Sr3Fe3TaSi2O14 (space group P321) by r2SCAN+U (remark: the magnetic order is undecided) → max. atomic moment 3.82 μB, saturation magnetization 0.19 T, energy change from FM to the most stable non-FM ordering -22 meV per magnetic atom
SrYScTe4 (space group Pnma), temperature: 300 by Boltzmann equation in r2SCAN → Tr(κL)/3 (r2SCAN, T = 300 K) 1.33 W/(m·K), worst-direction phonon thermal conductivity kph at 300 K (Boltzmann transport, r2SCAN) 0.85 W/(m·K), lattice thermal conductivity anisotropy ratio κ_max/κ_min at 300 K (BTE, r2SCAN) 2.49, average relative linewidth ⟨Γ/ω⟩ at 300 K from the r2SCAN phonon Boltzmann equation 1.95 %, r2SCAN BTE coherent share of κ_lat at 300 K 14.36 %
Th3IrTe2 (space group P4/mmm, No. 123) by r2SCAN+rVV10 (remark: the magnetic order is undecided) → max. atomic moment 0.22 μB, saturation magnetization 0.08 T, spin polarization ratio at the Fermi energy (absolute value) 19 %, energy change from FM to the most stable non-FM ordering 3 meV per magnetic atom
K2Zr2O5 (space group Pnna) by r²SCAN → G 43 GPa, elastic modulus 110 GPa
La3AlO6 (space group Cmc21, No. 36) by r2SCANh → theoretical bandgap energy 5.61 eV
ZrPt (space group Cmcm, No. 63) by r2SCAN, with independent particles → thin-film extinction coefficient (k) at λ = 365 nm 2.15, refractive index n of the film at 365 nm 2.91
CdInAsS (space group R3m, No. 160) by G0W0@r2SCAN, with spin-orbit coupling where it matters, averaged at 300 K, over all directions → average effective mass of holes in one-shot GW 0.259 m_e
Zn2TeS (space group R3m) by Boltzmann equation in r2SCAN+rVV10 → lattice thermal conductivity anisotropy ratio κ_max/κ_min at 300 K (BTE, r2SCAN) 1.13, worst-direction phonon thermal conductivity kph at 300 K (Boltzmann transport, r2SCAN) 9.47 W/(m·K), r2SCAN+vdW average phonon linewidth-to-frequency ratio at 300 K 2.2 %, average κL at 300 K (BTE, r2SCAN) 10.30 W/(m·K)
lithium cadmium borate (space group P-1, No. 2), gap: HSE06, wavelength: 589, thickness: 500 by r2SCAN with independent particles and HSE06's gap → polarization anisotropy of the absorption onset 0.54 eV, absorption coefficient at 589 nm 0.00 per μm, maximum theoretical power conversion efficiency (PCE) of a solar absorber layer 500 nm thick 0.0 %, high-frequency dielectric constant ε∞ in the independent-particle approximation 2.99, Abbe value 47.0
GaSiO3 (space group P1, No. 1), temperature: 300 by r²SCAN → maximum directional lattice thermal conductivity at 300 K from the Boltzmann transport equation with r2SCAN 1.48 W/(m·K), isotopically pure average lattice thermal conductivity at 300 K (r2SCAN, BTE) 1.06 W/(m·K), four-phonon (4ph) share of scattering among the phonons responsible for heat transport at 300 K from the Peierls–Boltzmann equation in r2SCAN 32.4 %, phonon mean free path at 50% cumulative lattice thermal conductivity at 300 K (BTE, r2SCAN) 1.3 nm, κph,a (300 K, r2SCAN BTE) 0.74 W/(m·K), lattice thermal conductivity along the b axis at 300 K (BTE, r2SCAN) 1.48 W/(m·K)
hafnon (hafnium(IV) silicate) by r2SCAN, Reuss's bound at 300 K → r2SCAN Reuss-averaged bulk modulus at 300 K 229.1 GPa
Ca3BiO6 (space group R-3) by r²SCAN → compression modulus 97 GPa
Sc3TlB (space group Pm-3m, No. 221) by r²SCAN → cell volume per atom 20.4 Å^3/atom; vs experiment: volume = 18.47 Å³/atom (diffraction)
Li4Mo3O8 (space group C2, No. 5) by r2SCAN+U → lowest optical phonon frequency 85 cm^-1
ordered Cd0.75Zn0.25O (space group Cmmm, No. 65) by r²SCAN → cell volume per atom 12.3 Å^3/atom
BaCu2O2 (space group I41/amd, No. 141) by r2SCAN+rVV10 → cell volume per atom 16.2 Å^3/atom; vs experiment: volume = 16.48 Å³/atom (diffraction)
dipalladium silicide (space group I4/mmm, No. 139), (101) facet by r²SCAN → work function Φ 4.41 eV; vs experiment: Pd2Si (P-62m): work function = 5.1 eV (approximate mid-value of reported values)
Y2ZrO5 (space group C2/c, No. 15) by r2SCAN+rVV10 → mass density 5.35 g/cm^3, E_compound − E_competing phases 86 meV per atom, cohesive energy 7.43 eV atom⁻¹
Sr2Ge3O8 (space group C2/m, No. 12) by HSE → net spin moment 0.00 μ_B/atom
CdI2-type MgBr2 (space group P-3m1) by AMSET without the carriers' screening of phonons (r2SCAN's bands fitted to HSE06's, with spin-orbit coupling) → μh (AMSET, 600 K) 2 cm2/V·s, maximum p-type power factor at 600 K from AMSET 2.7 μW/(cm K²), AMSET-predicted Seebeck coefficient α at nh = 10¹⁹ cm⁻³ and T = 600 K 437 μV/K, peak p-type ZT at 600 K with an assumed lattice thermal conductivity 0.13, AMSET hole mobility along the second-best axis at 600 K 1 cm2/V·s, hole POP scattering rate at 600 K (undoped crystal) 573.6 per ps
Hf4PdC3 (space group P63/mmc), temperature: 500 by Boltzmann equation in r2SCAN → average relative linewidth ⟨Γ/ω⟩ at 500 K from the r2SCAN phonon Boltzmann equation 2.26 %
Zn2TiON2 (space group P21, No. 4), carriers: holes by HSE06 with spin-orbit coupling where it matters, at 300 K → hole density-of-states effective mass (HSE06) 4.03 m_e
Zr3SiO8 (space group I-42m), (112) surface by LDA → surface energy 1.68 J m⁻²
alpha-ThSi2-type lanthanum disilicide by vdW-DF-cx → net spin moment 0.00 μ_B/atom